crystal & space group & system & theory & remark & atomic volume [Å³/atom] & experimental value \\
\hline
ordered CdS$_{0.8}$Te$_{0.2}$ & I$\bar{4}$m2, #119 & - & Stillinger-Weber (force field) & - & 26 & - \\
Sr$_3$Sc$_2$O$_5$Te & P4/mmm, #123 & - & DFT (PBEsol) & - & 17 & - \\
AgInTe2 & I-42d & - & HSE06 hybrid DFT & - & 34 & volume 33.02 Å³/atom (diffraction) \\
SnPb$_5$Si$_2$ & I$\bar{4}$, #82 & - & r2SCAN meta-GGA & - & 35 & - \\
La$_2$S$_2$Te & P$\bar{3}$m1, #164 & - & optB88-vdW & - & 31 & - \\
Te & P3121 & - & DFT (PBEsol) & doubtful: it relaxed to a cell whose proportions differ from the given one's by over 8% & 32 & volume 33.94 Å³/atom (diffraction) \\
TiPt$_2$S$_3$Se$_3$ & P3m1, #156 & -3% isotropic strain within the (0001) plane & optB88-vdW & - & 21 & - \\
Ag2HgSnS2Se2 & Fmm2 & - & MACE-MPA-0+D3(BJ) (machine-learned potential) & - & 26 & - \\
Sc$_2$GaP & Cmcm, #63 & -0.5% isotropic strain within the (001) plane & optPBE-vdW & - & 20 & - \\
Mg2La2CuAgP4 & Cm & - & r2SCAN meta-GGA & - & 21 & - \\
CsSiS3 & P-1 & - & r2SCAN-L & - & 28 & - \\
indium & Cmcm, #63 & - & AM05 & - & 26 & In (I4/mmm): volume 26.02 Å³/atom (diffraction) \\